Compound & Space group & experimental value & Functional & Result \\
\hline
La2TaSbO8 & Cm & - & HSE06 hybrid DFT & calculated smallest direct band-gap energy E$_g$,dir 5.38 eV; mass per unit volume 7.20 g cm⁻³; decomposition energy (negative if stable) 17 meV/atom \\
vacancy-ordered double perovskite rubidium hexabromopalladate & - & - & HSE06 hybrid DFT & calculated smallest direct band-gap energy E$_g$,dir 1.34 eV \\
BiGaO3 & Cm & - & r2SCAN meta-GGA & calculated smallest direct band-gap energy E$_g$,dir 3.44 eV \\
NaCo4O5 & Pm & - & r2SCAN+U & calculated smallest direct band-gap energy E$_g$,dir 1.67 eV \\
rhombohedral NaLiNi$_2$F$_6$ & R3 & - & r2SCAN+U & calculated smallest direct band-gap energy E$_g$,dir 5.15 eV \\
tetragonal TlLaOS$_2$ & P4/nmm & - & r2SCANh & calculated smallest direct band-gap energy E$_g$,dir 2.08 eV; calculated electronic band gap E$_g$ with SOC included 2.04 eV; mass per unit volume 6.48 g cm⁻³; decomposition energy (negative if stable) 34 meV/atom \\
monoclinic Na$_3$H$_2$(BH$_4$) & Cc & - & r2SCAN meta-GGA & calculated smallest direct band-gap energy E$_g$,dir 4.87 eV \\
Mg(OH)2 & Pmn21 & - & HSE06 hybrid DFT & calculated smallest direct band-gap energy E$_g$,dir 5.89 eV \\
Zn3HfTaN5 & P21 & - & HSE06 hybrid DFT & calculated smallest direct band-gap energy E$_g$,dir 4.14 eV \\
tetragonal Ag$_2$MnGeS$_4$ & I$\bar{4}$ & - & r2SCAN meta-GGA & calculated smallest direct band-gap energy E$_g$,dir 1.56 eV \\
Sr7Mn7O19 & P2/m & - & r2SCAN+U & calculated smallest direct band-gap energy E$_g$,dir 1.17 eV \\
rhombohedral CsTe$_2$O$_6$ & R$\bar{3}$m & band gap = 1.36 eV (powder, diffuse reflectance) & GGA-PBE & calculated smallest direct band-gap energy E$_g$,dir 0.39 eV \\
trigonal Hg$_2$TeAt$_2$ & P3 & - & HSE06 hybrid DFT & calculated smallest direct band-gap energy E$_g$,dir 1.21 eV \\
rhombohedral MnMoCl$_6$ & R$\bar{3}$ & - & r2SCAN+U & calculated smallest direct band-gap energy E$_g$,dir 1.07 eV \\
cubic gadolinium oxyhydride & F$\bar{4}$3m & - & GGA-PBE & calculated smallest direct band-gap energy E$_g$,dir 2.78 eV \\
monoclinic AgAuBr$_2$ & C2/m & - & HSE06 hybrid DFT & calculated smallest direct band-gap energy E$_g$,dir 2.51 eV \\